Calculated properties

Task: estimate the PET-OMat-S (machine-learned potential) result for Ga2SSe2 (Imm2, No. 44) (remark: without LO-TO splitting).
Answer: highest zone-center phonon 366 cm-1

Task: estimate the r2SCAN+D3(BJ) result for B11 TiCu (-1.5% (110) biaxial strain).
Answer: density of states within about 0.2 eV of the Fermi level 0.544 states/eV per atom, mean Fermi velocity 4.126 10⁵ m/s, energy relative to the unstrained cell 5.886 meV/atom and mean in-plane stress, positive in tension -4.873 GPa

Q: What does HSE06 give for B2 TiCo (ε_biax = +3% in the (110) plane, all other strains zero) (remark: doubtful)?
A: The magnetic moment is 0.46 μB/atom.

Task: estimate the rSCAN result for MgCdS2 (P4/mmm, No. 123).
Answer: volume 19.1 Å³/atom

Q: What does MACE-MPA-0 (machine-learned potential) give for K3AgBr2 (I4/mmm, No. 139) (remark: without LO-TO splitting)?
A: The highest zone-center phonon is 109 cm-1.

Task: estimate the PET-OMAD-S+D3(BJ) (machine-learned potential) result for Ag2Ga2TeS3 (C2, No. 5).
Answer: volume 22.1 Å³/atom

Q: What does HSE06 give for Ni2CuAl3 (Cmmm, No. 65)?
A: The volume is 12.2 Å³/atom.

Q: What does PET-OMAD-S+D3(BJ) (machine-learned potential) give for BSeCl (Amm2, No. 38) (+1% strain applied along the [010] axis) (remark: doubtful: it relaxed to a cell whose proportions differ from the given one's by over 8%)?
A: The volume is 22.6 Å³/atom.

Q: What does mBEEF give for ZrTaN (P4/nmm, No. 129)?
A: The density of states within about 0.2 eV of the Fermi level is 0.446 states/eV per atom.

Q: What does PBEsol on HSE06 bands + SOC give for NaCl-type MgSe (-2% (001) biaxial strain)?
A: The electron mobility at 300 K (mean over directions) is 142.5 cm²/(V s), the electron mobility at 300 K (in the strained plane, on average) is 141.3 cm²/(V s), the electron mobility at 300 K (normal to the strained plane) is 145.1 cm²/(V s), the hole mobility at 300 K (mean over directions) is 39.35 cm²/(V s), the hole mobility at 300 K (in the strained plane, on average) is 32.52 cm²/(V s) and the hole mobility at 300 K (normal to the strained plane) is 53.01 cm²/(V s).

Q: What does HSE06 give for MgTi2B6 (P6/mmm, No. 191)?
A: The formation energy is -0.76 eV/atom.

Q: What does r²SCAN give for Cd3BeS2Te2 (R3m, No. 160) (remark: without LO-TO splitting)?
A: The highest zone-center phonon is 575 cm-1.

Task: estimate the HISS+SOC result for Ni2Ag2SnSb (P4mm, No. 99) (remark: doubtful).
Answer: density of states within about 0.2 eV of the Fermi level 0.336 states/eV per atom

Q: What does HSE06+D3(BJ) give for 1T-SiTe2?
A: The computed band gap is 0.00 eV.

Task: estimate the r²SCAN result for TiIrGe (P-6m2, No. 187).
Answer: density of states within about 0.2 eV of the Fermi level 0.655 states/eV per atom and mean Fermi velocity 4.306 10⁵ m/s

Q: What does mTASK give for Lu2Sc2S3O4 (Amm2, No. 38) (remark: doubtful)?
A: The electron effective mass is 0.38 m_e.

Q: What does r2SCAN+D3(BJ) give for CuBrCl (P2/m, No. 10)?
A: The magnetic moment is 0.33 μB/atom.

Q: What does r²SCAN give for TlAg2InCl6 (R-3, No. 148)?
A: The formation energy is -1.06 eV/atom.

Q: What does r²SCAN give for CaFeF6 (R-3, No. 148)?
A: The spin polarisation near the Fermi level is 100 % and the largest spin moment on one atom is 3.390 μB.

Task: estimate the r²SCAN result for Na2PdO2 (Cmc2_1, No. 36) (remark: doubtful).
Answer: electron effective mass 1.44 m_e

Task: estimate the SOGGA11 result for Rb2NaAuO (P4/mmm, No. 123) (remark: doubtful).
Answer: mean electronic relative permittivity 4.684 and long-wavelength refractive index (mean over directions) 2.164

Q: What does PBEsol give for YCu3Ga2 (Cmmm) (on the lattice of YCu3Al2)?
A: The density of states within about 0.2 eV of the Fermi level is 0.359 states/eV per atom, the Drude plasma energy (mean over directions) is 5.730 eV and the resistivity times mean free path, ρλ (mean over directions) is 11.32 10⁻¹⁶ Ω m².

Q: What does GW (G₀W₀@PBEsol) give for Rb2NaLiZn2Se4 (C222, No. 21)?
A: The computed smallest direct gap is 2.791 eV.

Q: What does BEEF-vdW give for Ta2WTiC4 (Amm2, No. 38)?
A: The density of states within about 0.2 eV of the Fermi level is 0.523 states/eV per atom.

In the lab, PbBr2 (Pnma) at ambient pressure shows a volume of 30.34 Å³/atom (diffraction).
Q: What does PET-OMAD-S (machine-learned potential) give for cotunnite-type PbBr2 (Pnma, No. 62) (at a pressure of 6 GPa)?
A: The volume is 25.6 Å³/atom.

Task: estimate the r²SCAN result for MgLiCuSnS4 (I-4, No. 82) (+3% (001) biaxial strain).
Answer: computed band gap 1.18 eV

Task: estimate the LDA result for Ga3P2As (I-4m2, No. 119).
Answer: volume 20.8 Å³/atom

Q: What does SevenNet-l3i5 (machine-learned potential) give for MgZn3Te3Se (Amm2, No. 38)?
A: The volume is 29.3 Å³/atom.

Task: estimate the r²SCAN result for Si2Se3S (C2, No. 5).
Answer: hole mass (harmonic mean over directions) 1.018 m_e, highest zone-centre vibration of the computed cell 503.0 cm⁻¹ and energy of mixing from SiS2 and SiSe2 in the I-42d structure 5.443 meV/atom

Q: What does PET-OMAD-S (machine-learned potential) give for InGaV2O8 (C2/m, No. 12)?
A: The mean lattice thermal conductivity at 300 K is 8.446 W/(m K) and the mean lattice thermal conductivity at 300 K with a single isotope of each element is 8.464 W/(m K).

Task: estimate the LDA result for H2As2ZrO6 (P-3m1, No. 164) (constrained to the H2P2ZrO6 lattice).
Answer: lowest optical phonon at the zone centre (negative if imaginary) -160.2 cm⁻¹

Task: estimate the optB88-vdW result for ZrTiPbS2 (Cmcm, No. 63) (remark: doubtful: it includes the strain energy of another functional's geometry).
Answer: formation energy -0.81 eV/atom